DFT results

ZrS2, isolated sheet; DFT (PBEsol); mean in-plane Young's modulus of the sheet: 75.52 N/m
Hf3Mo3C2N4 (P-3m1), under 20 GPa; r²SCAN+rVV10+SOC; density of states within about 0.4 eV of the Fermi level: 0.392 states/eV per atom
Ba2CdSnH8 (P4mm); PBE+D3; density of states within about 0.4 eV of the Fermi level: 0.074 states/eV per atom
AlGa3O6 (R3), +1% biaxial strain in the (0001) plane; HSE06@PBE; calculated band gap: 4.51 eV [measured: Al0.5Ga1.5O3 (alloy, monoclinic beta, C2/m): band gap = 5.15 eV (film, XPS energy loss onset)]
PbZn4Se5 (R3m); PET-OMat-S (machine-learned potential); formation energy: -0.61 eV per atom
CrSBr (Pmmn), ferromagnetic (110) sheets with alternating magnetization; rev-vdW-DF2; largest spin moment on one atom: 2.747 μB; energy relative to the ferromagnetic start: 45.61 meV per Cr atom [measured: CrSBr (orthorhombic FeOCl-type, Pmmn): ordered moment = 3.09 μB (for Cr, 1.8 K, neutron powder diffraction)]
zinc-blende AlP (F-43m); DFT (PBE); calculated smallest direct gap: 3.285 eV [measured: smallest direct gap = 3.62 eV (experimental value from Madelung's handbook)]
CoNiGeSi (P21), -1% biaxial strain in the (100) plane; PW91 (remark: doubtful: it includes the strain energy of another functional's geometry); energy relative to the unstrained cell: 1.870 meV/atom
Mg6O5S (P2/m), -0.75% uniaxial strain along [010]; DFT (LDA); mean electron effective mass: 0.31 electron masses
HfZr3S8 (Pm); MACE-MPA-0 (machine-learned potential); bulk modulus: 72 GPa
NbTa3O8 (P4/mmm); DFT (PBE) (remark: without LO-TO splitting); highest zone-center phonon frequency: 566 cm⁻¹
HfTiN2 (P4/mmm), +1% biaxial strain in the (001) plane; revPBE; density of states within about 0.2 eV of the Fermi level: 0.443 states/eV per atom; mean Fermi velocity: 6.935 10⁵ m/s; mean in-plane stress, positive in tension: 5.504 GPa
Sr2CoVO6 (P4/mmm), at 16 GPa; MACE-MPA-0 (machine-learned potential); volume: 10.6 Å³ per atom
B2 FeRh, (001) biaxial strain, ε = -1.5%; DFT (PBE); density of states within about 0.2 eV of the Fermi level: 0.958 states/eV per atom; mean Fermi velocity: 3.125 10⁵ m/s; spin polarisation near the Fermi level: -77.94 %; largest spin moment on one atom: 3.111 μB [measured: unstrained FeRh (CsCl structure, Pm-3m): ordered moment = 3 μB (for Fe, neutron scattering)]
BC2N (P222_1), (010) biaxial strain, ε = -0.8%; DFT (PBEsol); static dielectric constant: 6.6
HfZrNb2O8 (Amm2), (001) biaxial strain, ε = +2%; DFT (r2SCAN); volume: 11.2 Å³ per atom
Hf3Zr2N5 (Immm), (100) biaxial strain, ε = -2%; PET-OMAD-S (machine-learned potential); volume: 11.2 Å³ per atom
PbSnAsBi (R3m); AM05; volume: 34.4 Å³ per atom
InGaSeTe (R3m), biaxially strained by +3% in the (0001) plane, cell otherwise fixed; PBE+D3(BJ) (remark: without LO-TO splitting); highest zone-center phonon frequency: 238 cm⁻¹
CsLiCu2I6 (I-4m2), under 1.5 GPa; PBE+D3(BJ) (remark: doubtful: the gap is so narrow that the bands may be crossed or inverted); calculated band gap: 0.10 eV
BiPSeTe2, isolated sheet; DFT (LDA); hole mass (harmonic mean over directions): 0.255 m_e; mean in-plane Young's modulus of the sheet: 80.45 N/m
SrAl2TiO6 (R32); MACE-MPA-0+D3(BJ) (machine-learned potential); volume: 10.1 Å³ per atom
InGaSe2 (R3m); MACE-MPA-0+D3(BJ) (machine-learned potential); elastic constant C44: 10.39 GPa; Poisson's ratio (Hill average): 0.251
Cd2ZnS2Se (P3m1), +0.75% biaxial strain in the (0001) plane; DFT (PBEsol); hole mass (harmonic mean over directions): 0.290 m_e; energy relative to the unstrained cell: 0.582 meV/atom; mean in-plane stress, positive in tension: 0.713 GPa